Computed values

Crystal, Symmetry, System, Method, Remark, Result, measured
ordered RuGe0.2Si0.8, "P4/mmm, #123", -, PET-OMAD-S (machine-learned potential), -, ΔE_f -0.64 eV atom⁻¹, -
gamma-InSe, -, "sheet, number of layers: 1", GW (G₀W₀@r²SCAN), -, calculated band gap 3.11 eV, "InSe (R3m): band gap = 1.47 eV (nanostructure, 5 layers, 300 K, Photoluminescence)"
YMnGe, -, "(001) film, thickness t ≈ 14 Å (ordered-cell indices)", GGA-PBEsol, -, mean density of states in a window of roughly ±0.2 eV centred on E_F 0.564 states/eV per atom; degree of spin polarisation around E_F -51.77 %; maximum site-projected spin moment 2.092 μ_B, -
NbI3Br, "C2/m, #12", -, HSE06+D3, -, calculated band gap 0.82 eV, -
scheelite-type ScVO4, -, "W_{V} defect, substitution level 1/8", mTASK, -, calculated largest eigenvalue gap in the neighborhood of the Fermi level 2.409 eV; calculated energy gap between occupied and unoccupied states 0.570 eV, "undoped ScVO4 (I41/amd): optical gap = 3.49 eV (77 K, lowest band of the luminescence excitation spectrum)"
Hf2TiTe6, "P-3m1, #164", "neutral V_{Te} defect (site 2 of 3), 36 atoms/cell", SCAN, -, mean density of states in a window of roughly ±0.4 eV centred on E_F 0.390 states/eV per atom, -
ordered Mg0.5Cd0.25Hg0.25Se, "P3m1, #156", "Al_{Cd} defect, substitution level 1/4", r²SCAN+D3(BJ), doubtful, substitutional energy 0.40 eV, -
RhTeCl, "C2/m, #12", -, HSE06+D3(BJ), -, calculated lowest direct bandgap 1.719 eV, "band gap = 0.7 eV (295 K, transmission EELS excitation onset)"
(001)-oriented Sc2CrC2 surface, "C2/m, #12", t_film = 5.5 Å, GGA-PBEsol, -, mean density of states in a window of roughly ±0.2 eV centred on E_F 0.738 states/eV per atom, -
AuAl, Pnma, "(010) surface, 5.3 Å film", PET-OMAD-S (machine-learned potential), -, surface energy 1.21 J/m^2, -
CsLiSeO4, "F-43m, #216", "neutral V_{Se} defect, 56-atom cell, chemical potentials of the pure elements", r²SCAN+rVV10, doubtful: the cell's symmetry or starting geometry may have kept it from a lower structure, formation enthalpy 11.10 eV, -
In4Ga2Te3Se3, "P3m1, #156", -, RS-DDH, -, calculated largest eigenvalue gap in the neighborhood of the Fermi level 0.879 eV; calculated energy gap between occupied and unoccupied states 0.879 eV, -
ordered PtS0.8SeTe0.2, "P3m1, #156", "neutral V_{Pt} defect (site 4 of 5), 45-atom cell, chemical potentials of the pure elements", r²SCAN+D3(BJ), -, formation enthalpy 3.53 eV, -
La6SnBi, "P4/mmm, #123", "In_{Sn} defect, substitution level 1/4", r²SCAN, -, mean density of states in a window of roughly ±0.4 eV centred on E_F 1.192 states/eV per atom, -
YCr6Ge6, P6/mmm, "(10-11) surface, 3.9 Å film", r²SCAN, -, surface energy 1.53 J/m^2, -
(010)-oriented Y3Co2Sn3 surface, "C2/m, #12", t_film = 6.5 Å, HSE12s, -, mean density of states in a window of roughly ±0.2 eV centred on E_F 0.467 states/eV per atom, -
ScHfIrCu, "F-43m, #216", "Mo_{Hf} defect, substitution level 1/8", DFT-LDA, -, mean density of states in a window of roughly ±0.4 eV centred on E_F 0.697 states/eV per atom, -
Nb4Mo, I4/m, "(101) surface, 8.8 Å film", optB88-vdW, -, mean density of states in a window of roughly ±0.2 eV centred on E_F 1.130 states/eV per atom, -
ordered Sn0.4Si0.6, "Cm, #8", "neutral V_{Si} defect (site 2 of 6), 30 atoms/cell", r²SCAN, doubtful: a label or description may not fit the structure that was computed, mean density of states in a window of roughly ±0.4 eV centred on E_F 0.160 states/eV per atom, -
L12 TaIr3, -, "Ag_{Ir} defect, substitution level 1/24", MS-PBEl, -, mean density of states in a window of roughly ±0.4 eV centred on E_F 0.390 states/eV per atom, -
Y6SiS5, "C2/m, #12", -, PET-OMat-S (machine-learned potential), -, ΔE_f -1.85 eV atom⁻¹, -
(100)-oriented Mn5Co surface, "Cmmm, #65", t_film = 7.0 Å, DFT-LDA, doubtful, mean density of states in a window of roughly ±0.2 eV centred on E_F 1.590 states/eV per atom; degree of spin polarisation around E_F -4.17 %; maximum site-projected spin moment 3.156 μ_B, -
Ra2ScSbO6, "Fm-3m, #225", "Ti_{Sc} defect, substitution level 1/4", r²SCAN, -, lattice parameter along the a axis 8.325 Å; average distance from the dopant site to its 6 nearest neighbors 2.038 Å; relative variation of the volume per atom 0.028 %, -
Ca2Ir4ZnGe3, "P-4m2, #115", "neutral V_{Ir} defect (site 3 of 3), 30-atom cell, chemical potentials of the pure elements", BEEF-vdW, doubtful: it includes the strain energy of another functional's geometry, formation enthalpy 0.55 eV, -